DFT results

compound & space group & system & expt. & method & result \\
\hline
MgZr$_{2}$ & R$\bar{3}$m, no. 166 & (01$\bar{1}$5) surface & - & r²SCAN+rVV10 & work function 3.71 eV \\
La$_{4}$Pb$_{3}$ & I$\bar{4}$3d, no. 220 & - & volume = 33.81 Å³/atom (diffraction) & r²SCAN+rVV10 & volume 34.3 Å³ per atom \\